When Zn4S3Se (space group P3m1, no. 156) (biaxially strained by +1% in the (0001) plane) is calculated with Stillinger-Weber (force field), the volume is 21 Å³/atom.
We ran LAK on CrY2CaO6 (space group R-3, no. 148) (external pressure of 4 GPa) and found that its volume is 13 Å³/atom.
We ran PBE on Mo4V (space group Fmmm, no. 69) (-3% strain applied along the [100] axis) and found that its volume is 15 Å³/atom.
When Nb2AsP (space group Imm2, no. 44) (+2% strain applied along the [001] axis) is calculated with PBE, the volume is 17 Å³/atom.
When PbCl2 (Pnma) is measured, the volume is 25.91 Å³/atom (diffraction). We ran PET-MAD-S 1.6 (machine-learned potential) on cotunnite (PbCl2) (space group Pnma, no. 62) and found that its volume is 27 Å³/atom.
When AlGa2In3N6 (space group P3m1, no. 156) (+1% strain applied along the [0001] axis) is calculated with GFN1-xTB (tight binding), the volume is 15 Å³/atom.
When TiZrBa2O6 (space group Pmm2, no. 25) is calculated with MACE-MPA-0 (machine-learned potential), the volume is 15 Å³/atom.
We ran PET-OMAD-S+D3(BJ) (machine-learned potential) on TiZrHf2O8 (space group Pm, no. 6) and found that its volume is 11 Å³/atom.
When Zn8S5Se3 (space group P3m1, no. 156) (-2% strain applied along the [1-100] axis) is calculated with r2SCAN, the volume is 21 Å³/atom.
We ran PET-OMat-S (machine-learned potential) on CoCu (space group Pmm2) (-1.5% biaxial strain in the (001) plane) and found that its volume is 11 Å³/atom.
When Ni (Fm-3m) is measured, the volume is 10.94 Å³/atom (diffraction). We ran PBE on body-centered cubic Ni and found that its volume is 11 Å³/atom.
When ZnS (P63mc) is measured, the volume is 19.81 Å³/atom (diffraction). We ran r2SCAN on hexagonal ZnS and found that its volume is 20 Å³/atom.
When Ga3InN4 (space group Amm2, no. 38) (biaxially strained by -0.5% in the (010) plane) is calculated with GFN1-xTB (tight binding), the volume is 14 Å³/atom.
We ran PBEsol on AuAsSSe (space group R3m, no. 160) (external pressure of 3 GPa) and found that its volume is 22 Å³/atom.
When Si2CSn (space group Pmm2, no. 25) is calculated with PBE, the volume is 18 Å³/atom.
We ran PET-OMAD-S (machine-learned potential) on NbTaAsP (space group Cm, no. 8) (-1.5% strain applied along the [010] axis) and found that its volume is 16 Å³/atom.